Simulation summary

Calculations on rorisite (CaFCl) in P4/nmm with r²SCAN yield a CBM effective mass of 0.64 m_e. Calculations on MgTiO3 in R3m with GGA-PBEsol yield a CBM effective mass of 0.43 m_e. In the lab, In2O3 (Ia-3) shows an electron mass of 0.3 m_e (density-of-states). Calculations on In2O3 in Pnma with GGA-PBE (remark: doubtful: the gap is so narrow that the bands may be inverted) yield a CBM effective mass of 0.09 m_e. Calculations on BaSrTi2O6 in I4mm (+3% shear strain between [001] and [100]) with mBJ yield a CBM effective mass of 1.10 m_e. With PBE+D3(BJ), we obtain for ordered Al$_{0.5}$Ga$_{0.5}$P$_{0.5}$As$_{0.5}$ in Pmc2$_{1}$ (under +1.2% shear between [001] and [010]) a CBM effective mass of 0.24 m_e. With GGA-PBE, we obtain for ordered ZnS$_{0.6}$Se$_{0.2}$Te$_{0.2}$ in R3m (remark: doubtful: the gap is so narrow that the bands may be inverted) a CBM effective mass of 0.11 m_e. Calculations on ordered Hf$_{0.5}$Zr$_{0.5}$GeO$_{4}$ in I-4 (uniaxially strained by -0.5% along [110]) with GGA-PBE (remark: doubtful) yield a CBM effective mass of 0.81 m_e. With GLLB-SC, we obtain for ordered Zr$_{0.5}$Ti$_{0.5}$O$_{2}$ in Pmmm (remark: doubtful) a CBM effective mass of 1.40 m_e. In experiments on Ga2O3 (alpha (corundum, rhombohedral), R-3c), the electron mass is 0.297 m_e (film, in the basal plane, infrared ellipsometry). Calculations on alpha-Ga2O3 in R-3c (-1% uniaxial strain along [0001]) with GGA-PBEsol yield a CBM effective mass of 0.23 m_e. With LDA, we obtain for ordered Mg$_{0.125}$Zn$_{0.875}$O in Pm (uniaxially strained by +1.6% along [010]) a CBM effective mass of 0.17 m_e. Measurements on CsI (CsCl type, Pm-3m) at ambient pressure find an electron mass of 0.42 m_e (band mass, not polaron mass). With SCAN, we obtain for CsCl-type CsI in Pm-3m (pressure: 2 GPa) a CBM effective mass of 0.46 m_e. Calculations on Br5 Cl1 Rb6 in C2/m ((100)-plane biaxial strain: -0.5%) with r²SCAN yield a CBM effective mass of 0.34 m_e. With r²SCAN, we obtain for In1 N4 Sc2 Y1 in P2/m a CBM effective mass of 0.33 m_e. With r2SCAN+D3(BJ), we obtain for S in P3$_{2}$21 (+1.5% (0001) biaxial strain, out-of-plane dimension fixed) a CBM effective mass of 0.68 m_e. With GGA-PBE, we obtain for Ga2 In1 O6 Sc1 in R3 a CBM effective mass of 0.29 m_e. Calculations on Ga3Al2N5 in R3m (+1.5% biaxial strain in the (0001) plane) with GGA-PBEsol yield a CBM effective mass of 0.20 m_e. With GGA-PBEsol, we obtain for ordered Ga$_{0.5}$AlIn$_{0.5}$O$_{3}$ in R3 a CBM effective mass of 0.29 m_e. With r²SCAN, we obtain for Al2 N4 Zn1 Zr1 in Pm a CBM effective mass of 0.36 m_e. With mBJ, we obtain for B2 Hg1 O6 Pb2 in R-3m a CBM effective mass of 0.57 m_e. Calculations on a 2D sheet of Ge1 S1 with rVV10 (remark: doubtful: it relaxed to a cell whose proportions differ from the given one's by over 8%) yield a CBM effective mass of 0.30 m_e. With GGA-PBE, we obtain for Cd2 Mg1 Mo1 O6 in I4/m (remark: doubtful) a CBM effective mass of 0.34 m_e. With GGA-PBEsol, we obtain for Al2 La1 O12 Y5 in Cm (under +1.12% shear between [001] and [010]) a CBM effective mass of 0.50 m_e. With r2SCAN+D3(BJ), we obtain for ordered AlTe$_{0.5}$Se$_{0.5}$ in R3m a CBM effective mass of 0.39 m_e. Calculations on O10 Ta3 V1 in Pm with GGA-PBEsol yield a CBM effective mass of 0.76 m_e. With AM05, we obtain for ordered PbZr$_{0.5}$Ti$_{0.5}$O$_{3}$ in R3m (uniaxially strained by -3% along [0001]) (remark: doubtful) a CBM effective mass of 0.50 m_e. With LDA, we obtain for Na5AgF6 in P2/m (+2.4% uniaxial strain along [100], other dimensions held) a CBM effective mass of 0.68 m_e. Calculations on cubic perovskite CsPbBr$_{3}$ (uniaxial ε_[111] = +1.6%, ε$_{⊥}$ = 0) with PW91 yield a CBM effective mass of 0.23 m_e. With AM05, we obtain for Cs2 N2 Te1 Zn3 in P6/mmm a CBM effective mass of 0.21 m_e. With SCAN, we obtain for Li4 O8 Se1 Te1 in Amm2 ((001)-plane biaxial strain: +1.5%) a CBM effective mass of 0.73 m_e. With SCAN, we obtain for ordered Zr$_{1.5}$Ti$_{0.5}$O$_{3}$Se in Pm (pressure: 3 GPa) a CBM effective mass of 2.49 m_e. With GGA-PBEsol, we obtain for Ag1 F1 S1 Sr1 in P4/nmm a CBM effective mass of 0.32 m_e. With GFN1-xTB (tight binding), we obtain for GeSi2N4 in P21/m (+1.5% shear strain between [010] and [100]) a CBM effective mass of 0.98 m_e.